Calculated properties

compound	symmetry	case	functional	remark	result	experiment
Sn5As4P	I4/mmm	-	DFT-PBEsol	-	lowest Γ-point phonon frequency excluding acoustic modes (imaginary reported as negative) 33.61 cm^-1	-
V5Mo4Rh	P4/mmm	(110)-oriented surface, film thickness 4.3 Å	DFT-HSE06	-	density of states within about 0.2 eV of the Fermi energy 0.799 states/eV per atom	-
Y2H2BrI3	P3m1	neutral H vacancy (site 1 of 2), cell size N_atoms = 32	r²SCAN-L	-	net μ_spin per cell 1.006 μB; max. atomic spin moment ms 0.175 μB	-
YbH2O2Cl	P21/m	(010)-oriented surface, film thickness 7.0 Å	r²SCAN+D3(BJ)	doubtful: it includes the strain energy of another functional's geometry	surface energy 0.76 J/m^2	-
Pd6AgGa2	Fmmm	-	MACE-MPA-0 (machine-learned potential)	-	formation energy -0.40 eV per atom	-
HfZrS2Se2	Cm	2D sheet, N = 2 layers	HSE06+D3	doubtful	ionisation energy 6.40 eV	-
LaSc2Zn	P4/mmm	neutral La-on-Sc antisite, 32-atom supercell, referenced to the pure elements	r²SCAN+D3(BJ)	-	E_form 0.13 eV	-
GaAl2N3	P31m	neutral Al vacancy (site 2 of 2), cell size N_atoms = 36	Hartree-Fock	-	net μ_spin per cell 3 μB; max. atomic spin moment ms 0.657 μB	-
SrAg3Ga2	C2/m	(110)-oriented surface, film thickness 8.2 Å	DFT-HSE06	doubtful: it includes the strain energy of another functional's geometry	surface energy 0.84 J/m^2	-
Hf3InN	Cmcm	-	r²SCAN+D3(BJ)-ATM	-	density of states within about 0.4 eV of the Fermi energy 0.462 states/eV per atom	-
Ni2AuAl5	P2	-	OFR2	-	density of states within about 0.4 eV of the Fermi energy 0.310 states/eV per atom	-
Cu3Ga3Se2Te4	Cc	Se-site Sb (site 1 of 2), 1 out of 4	DFT-r2SCAN	-	length of lattice vector a 20.58 Å; lattice constant b 8.312 Å; c 7.250 Å; mean distance between the dopant and its 4 nearest neighbours 2.561 Å; relative change in volume per atom 1.641 %	-
TaRu3B	Pm-3m	neutral Ta vacancy, cell size N_atoms = 35	SCAN+rVV10	-	density of states within about 0.4 eV of the Fermi energy 0.462 states/eV per atom	-
LaAgOSe	P4/nmm	(100) surface, 10.2 Å film	DFT-HSE06	-	CBM depth below vacuum 2.47 eV	-
CdZnO2	P2	Zn-site Al (site 2 of 2), 1 out of 6	DFT-r2SCAN	-	length of lattice vector a 4.959 Å; lattice constant b 4.828 Å; c 7.355 Å; mean distance between the dopant and its 4 nearest neighbours 1.789 Å; relative change in volume per atom -1.039 %	-
AsPN2F4	Cm	-	PET-MAD-S 1.6+D3(BJ) (machine-learned potential)	-	largest normal-mode wavenumber at the simulation cell's Brillouin-zone center 1225 cm^-1; mixing enthalpy with respect to Cmc21 PNF2 and Cmc21 AsNF2 7.787 meV per atom	-
CoAg	R-3m	Co-site Ru, 1 out of 16	DFT-PBEsol	-	density of states within about 0.4 eV of the Fermi energy 1.100 states/eV per atom; spin polarization near the Fermi level -70.13 %; net μ_spin per cell 27.14 μB; max. atomic spin moment ms 1.809 μB	-
MgAu5Al	P4/mmm	-	M06-SX	-	density of states within about 0.4 eV of the Fermi energy 0.212 states/eV per atom	-
Sn2Ge2SSe7	Pm	Ge-site Ga (next to 2 S and 4 Se), 1 out of 4	HSE06+D3(BJ)	doubtful: it includes the strain energy of another functional's geometry	substitution energy -0.14 eV	-
RaAlO6I	P312	neutral I interstitial, 27-atom cell, from the pure elements	DFT-HSE06	doubtful: it includes the strain energy of another functional's geometry	E_form 4.23 eV	-
Sc5Si3	P63/mcm	Si-site Bi, 1 out of 12	rMS-RPBEl	doubtful: it includes the strain energy of another functional's geometry	substitution energy 0.43 eV	-
Zr4SnPN2	P-6m2	(11-20)-oriented surface, film thickness 6.7 Å	DFT-r2SCAN	-	density of states within about 0.2 eV of the Fermi energy 0.536 states/eV per atom	-
WSTe	R3m	sheet, 1 layer	rVV10	doubtful	ionisation energy 5.80 eV	-
UAuSn	P63/mmc	-	DFT (LDA)	-	density of states within about 0.2 eV of the Fermi energy 1.560 states/eV per atom; spin polarization near the Fermi level 43.87 %; max. atomic spin moment ms 2.120 μB	UAuSn (alloy, P63/mmc): ordered moment = 1.1 μB (for U, neutron powder diffraction)